Simulation summary

compound  space group  case  theory  result  experiment
BeSiSb$_2$  I$\bar{4}$2d  -  r²SCAN  density 4.74 g/cm³; energy above competing phases 34 meV/atom; cohesive energy 3.36 eV/atom  -
Bi$_3$Te$_2$S$_2$  C2/m  -  G0W0 from r2SCAN  lifetime of electrons at 2 eV by G0W0 5.1 fs; inelastic mean free path of electrons at 2 eV by G0W0 2.0 nm; inelastic mean free path of electrons at 5 eV by G0W0 1.6 nm; lifetime of holes at 2 eV by G0W0 15.7 fs; inelastic mean free path of holes at 2 eV by G0W0 4.3 nm  -
(010) RbAgPS$_3$ surface  P$\bar{1}$  -  r²SCAN  surface energy 0.11 J/m2  -
(011) Y$_6$Ir$_5$ surface  Immm  -  r2SCAN+rVV10  surface energy 1.68 J/m2  -
B6As  R-3m  temperature: 300, mass of: As, mass: 16.0  Boltzmann equation in r2SCAN, with As's mass set to 16  share of the lattice thermal conductivity that is tunnelling between modes at 300 K by the Boltzmann equation in r2SCAN, with one element's mass changed 0.17 %; share of the heat-carrying phonons' scattering that is by four-phonon collisions at 300 K by the Boltzmann equation in r2SCAN, with one element's mass changed 0.80 %; free path beyond which half of the heat is carried at 300 K by the Boltzmann equation in r2SCAN, with one element's mass changed 557.8 nm; lattice thermal conductivity along a at 300 K by the Boltzmann equation in r2SCAN, with one element's mass changed 175.61 W/(m K); lattice thermal conductivity along b at 300 K by the Boltzmann equation in r2SCAN, with one element's mass changed 175.61 W/(m K); lattice thermal conductivity along c at 300 K by the Boltzmann equation in r2SCAN, with one element's mass changed 171.25 W/(m K)  -
BaP$_8$  P$\bar{1}$  -  phonons at Γ and the response to a field (r2SCAN)  static permittivity, as AMSET was given it 12.4; polar phonon's effective energy 16 meV  -
Ca$_5$Si$_2$N$_6$  C2/m  -  r²SCAN  volume 14.1 Å³/atom  volume = 14.34 Å³/atom (293 K, diffraction)
(110) NbVCr surface  Imma  -  r²SCAN  surface energy 3.05 J/m2  -